Calculated properties

Crystal	Space group	System	Functional	Remark	Result	observed
RuO4	C2/c, No. 15	at 1.5 GPa	LDA (VWN)	-	calculated smallest direct gap 2.638 eV	-
MgZn2InGaO6	Pm	+1.5% biaxial strain in the (001) plane, other dimensions held	AM05	-	calculated smallest direct gap 1.054 eV	-
ordered Cd0.25Zn0.75Se	P-4m2, No. 115	-	HSE06	-	calculated smallest direct gap 2.019 eV	Cd0.25Zn0.75Se (alloy, F-43m): band gap 2.46 eV (film, 15 K, photoluminescence)
MgSn5Se6	C2/m, No. 12	-	r²SCAN	-	calculated smallest direct gap 0.433 eV	-
GaAl6Sb4As3	R3m, No. 160	(0001)-plane biaxial strain: +3%	SCAN0	-	calculated smallest direct gap 1.528 eV	-
BaBi2Sc2Se7	R32, No. 155	-	PBEsol	-	calculated smallest direct gap 2.006 eV	-
Au2AlGaSSe3	P1, No. 1	in the unit cell of Ag2AlGaSSe3	M06-HF	-	calculated smallest direct gap 7.731 eV	-
SnPb4S2Te3	I4mm, No. 107	(001)-plane biaxial strain: -0.8%	r²SCAN	-	calculated smallest direct gap 0.215 eV	-
NaHgSe	C2/m	-	HSE06	doubtful: it relaxed to a cell whose proportions differ from the given one's by over 8%	calculated smallest direct gap 2.233 eV	-
ThRhP	F-43m, No. 216	-	HSE06	-	calculated smallest direct gap 1.738 eV; m_h* (harmonic average over directions) 0.251 m₀	-
In2TiSe3	P21/m	on the lattice of In2ZrSe3	vdW-DF2	doubtful: the gap is so narrow that the bands may be crossed or inverted	calculated smallest direct gap 0.063 eV	-
SbH3	Ama2, No. 40	-	HSE06+D3(BJ)	-	calculated smallest direct gap 4.087 eV	-